Calculated properties

formula, symmetry, case, method, remark, result, measured
orthorhombic Cs2TlCl3 (cesium thallium chloride), Immm, (001) in-plane biaxial strain of +1.5%, GGA-PBEsol, without LO-TO splitting, maximum zone-center phonon frequency (no LO-TO splitting) 128 cm-1, -
orthorhombic Mg3S2Se, Cmcm, -, DD-PBE0, -, calculated band gap 4.38 eV, -
monoclinic ordered Cs0.5K0.5CdAs0.25P0.75, Cm, -, CHGNet 0.3.0 (machine-learned potential), -, mean atomic volume 32.1 A^3/atom, -
hexagonal Br2FLa, P63/mmc, -, r2SCAN+rVV10, -, calculated band gap 4.09 eV, -
orthorhombic ordered Sr0.25Ba0.75S, Cmmm, -, MACE-MPA-0 (machine-learned potential), -, incompressibility 44 GPa, -
tetragonal Ta4AlW5 intermetallic, P4/mmm, -, AM05, doubtful: it includes the strain energy of another functional's geometry, formation enthalpy -0.02 eV/atom, -
tetragonal BaNNbO2, P4mm, -, rSCAN, -, calculated band gap 1.95 eV, "BaNNbO2 (perovskite, Pm-3m): band gap = 1.7 eV"
tetragonal Hf2Pb intermetallic, I4/mcm, -, r²SCAN, -, mean atomic volume 23.0 A^3/atom, -
monoclinic ordered BeSnP1.5Sb0.5, C2, -, LAK, -, direction-averaged hole mass m_h (harmonic mean) 0.204 m_0, -
orthorhombic titanium(IV) phosphide (Ti3P4), Pnma, -, DFT-LDA, -, density of states N(E) averaged over approximately E_F ± 0.4 eV 0.465 states/eV per atom, -
monoclinic F6NS2Sb, C2/m, external pressure of 1 GPa, HSE06+D3(BJ), -, min. optical phonon freq. at Γ (imag. as negative) 56.07 cm-1, -
hexagonal silver(I) cyanide (AgCN), P6mm, -, HSE06+D3, without LO-TO splitting, maximum zone-center phonon frequency (no LO-TO splitting) 2346 cm-1, "AgCN (R3m): highest zone-centre phonon = 2164 cm⁻¹ (powder, infrared spectroscopy)"